Calculated properties

* CuAu-ordered GaAlAs2 (space group P-4m2), -2.25% biaxial strain in the (100) plane, other dimensions held: GLLB-SC calculated band gap 1.72 eV
* Mg2Cd3SSe4 (space group R3m), +0.75% biaxial strain in the (0001) plane: r²SCAN volume 27.3 Å³/atom
* ZnBiBr (space group Cmcm): LDA shear modulus (Hill average) 12.33 GPa, Young's modulus (Hill average) 31.90 GPa, Poisson's ratio (Hill average) 0.293
* Ir4P4TeSe3 (space group R3): PET-OMAD-S (machine-learned potential) lowest optical phonon at the zone centre (negative if imaginary) 113.5 cm⁻¹
* Ga2S2Se (space group Cc), -3% biaxial strain in the (001) plane, other dimensions held: PBEsol calculated band gap 1.66 eV
* Ta2Pb (space group I4/mmm): r²SCAN density of states within about 0.2 eV of the Fermi level 0.364 states/eV per atom, mean Fermi velocity 5.571 10⁵ m/s
* PbZnSn2Sb4 (space group I-4), at 4.5 GPa: PET-OMat-S (machine-learned potential) volume 33.5 Å³/atom
* GaAl2Sb3 (space group Immm): PET-OMAD-S (machine-learned potential) volume 22.5 Å³/atom
* stannite-type Cu2CdGeTe4: PBEsol (remark: without LO-TO splitting) highest zone-center phonon 222 cm-1
* ZrW3O8 (space group P1): r²SCAN formation energy -2.20 eV/atom
* A15 V3Au (space group Pm-3n): AM05 (remark: doubtful: it includes the strain energy of another functional's geometry) formation energy -0.08 eV/atom
* CoAs2 (space group P21/c), +1% uniaxial strain along [010]: r²SCAN volume 15.4 Å³/atom [experiment: unstrained CoAs2 (P21/c): volume 15.42 Å³/atom (diffraction)]
* ZrTi2Al2 (space group P4/mbm): r²SCAN lattice constant a 7.494 Å, lattice constant c 3.174 Å, density 4.489 g/cm³, mean distance to the nearest neighbour 2.695 Å
* CoCu5 (space group Cmmm): vdW-DF2 magnetic moment 0.21 μB/atom
* BaVSbO6 (space group P312): r²SCAN formation energy -2.37 eV/atom
* La3Al2 (space group Immm): SG4 lowest optical phonon at the zone centre (negative if imaginary) -34.69 cm⁻¹
* HfZnIn2 (space group C2/m): r²SCAN+D3(BJ)-ATM+SOC volume 19.4 Å³/atom
* NbCoPb (space group F-43m), on the lattice of NbIrPb: PBEsol lowest optical phonon at the zone centre (negative if imaginary) 138.3 cm⁻¹
* BaIr (space group R-3m), at 2 GPa: PBEsol (remark: doubtful) spin polarisation near the Fermi level 15.38 %
* ZrOsIrAl (space group F-43m): PBEsol (remark: doubtful) electron effective mass 0.34 m_e
* Mn2Ni3Cu (space group P4/mmm): PBEsol formation energy -0.06 eV/atom
* MgCdO2 (space group R3m): r²SCAN volume 14.0 Å³/atom
* MgZnSeS (space group P1): B3LYP calculated smallest direct gap 3.276 eV
* AgInSe2 (space group C2/m): LDA volume 21.2 Å³/atom [experiment: AgInSe2 (I-42d): volume 27.00 Å³/atom (diffraction)]